DFT results

1. ScTaO4 (space group Cmc21): revPBE volume 13 A^3/atom
2. monoclinic ordered Al0.5In0.5N (space group Cm, monoclinic): PET-OMat-S (machine-learned potential) volume 13 A^3/atom
3. PtS2 (space group P-3m1): PET-OMat-S+D3(BJ) (machine-learned potential) volume 17 A^3/atom [lab value: volume 18.26 Å³/atom (diffraction)]
4. orthorhombic W4Ni (space group Fmmm, orthorhombic): r2SCAN volume 15 A^3/atom
5. Mg5ZnO6 (space group P31m): optB88-vdW volume 12 A^3/atom
6. monoclinic TaW2Ge2Si4 (space group Cm, monoclinic): PBEsol volume 14 A^3/atom
7. tetragonal ordered Al0.5Ga0.5As (space group P4/mmm, tetragonal): PBEsol volume 18 A^3/atom
8. InGaAl6P6As2 (space group Cm): GFN1-xTB (tight binding) volume 22 A^3/atom
9. orthorhombic CsRbPdBr5Cl (space group Imm2, orthorhombic): PET-OMAD-S+D3(BJ) (machine-learned potential) volume 28 A^3/atom
10. 1T-SnSSe: PET-OMAD-S+D3(BJ) (machine-learned potential) volume 22 A^3/atom
11. monoclinic PtNiGeSi (space group P2_1/m, monoclinic): PET-OMat-S (machine-learned potential) volume 15 A^3/atom
12. hexagonal LiAuSn (space group P6_3/mmc, hexagonal): PET-OMAD-S (machine-learned potential) volume 19 A^3/atom [lab value: volume 19.01 Å³/atom (diffraction)]